Ir₇Ga in Fm3̄m, No. 225 / SevenNet-0 (machine-learned potential) / Voigt–Reuss–Hill shear modulus: 62.90 GPa / aggregate Young's modulus Y (VRH): 176.3 GPa / elastic constant C11: 353.6 GPa / elastic constant C12: 271.7 GPa / elastic constant C44: 83.89 GPa / ν (Hill average): 0.402
ZnSnSb₂ in I4̄2d, No. 122, ε_[100] = +3%, uniaxial / HSE06 / calculated energy band gap: 0.36 eV; vs experiment: unstrained ZnSnSb2 (I-42d): band gap = 0.4 eV
NbVBr₆ in Fm3̄m, No. 225, P = 2 GPa / r2SCAN / magnetic moment: 0.25 μ_B/atom
LiScPdNi in F4̄3m, No. 216, constrained to the MgScPdNi lattice / LDA / magnetic moment: 0.00 μ_B/atom
HfSnS₂Se₂ in P3̄m1, No. 164 / GLLB-SC / average electron effective mass: 0.49 mₑ
Y5Ge2O12 in C2/m, -2.4% uniaxial strain along [100] / PBEsol / mean atomic volume: 12.4 Å³ per atom
Sc₂Te₃ in Fddd, No. 70 / HSE06 / calculated energy band gap: 0.67 eV
NaAlSiO₄ in C2, No. 5 / r2SCAN / average electron effective mass: 0.49 mₑ
Cu₄AuSn in C2, No. 5 / r2SCAN / calculated energy band gap: 0.00 eV
Pb7SnS6Se2 in P2/m / MACE-MPA-0 (machine-learned potential) / bulk modulus K: 48 GPa
V₆WFe in Amm2, No. 38, (001) in-plane biaxial strain of +0.5% / r2SCAN+rVV10 / mean atomic volume: 13.0 Å³ per atom
ordered Hg₀.₅Zn₀.₅Te in P3m1, No. 156 / r2SCAN / ΔHf: -0.35 eV/atom
YAlN₂ in C2/m, No. 12 / r2SCAN / average electron effective mass: 0.36 mₑ
Ti₃Mn₂Pd in P4/mmm, No. 123, constrained to the Hf₃Mn₂Pd lattice / BEEF-vdW (remark: doubtful: the average over energy may be far from the value at the Fermi level itself, and can even change the other way) / electronic density of states near the Fermi level (within about 0.2 eV): 0.523 states/eV per atom
Co₃Ga₂SnGe in C2/c, No. 15, non-spin-polarized / HSE12s / calculated energy band gap: 0.00 eV
AgAuS in C2/c, No. 15 / PET-OMat-S+D3(BJ) (machine-learned potential) / elastic Debye temperature θD: 132.6 K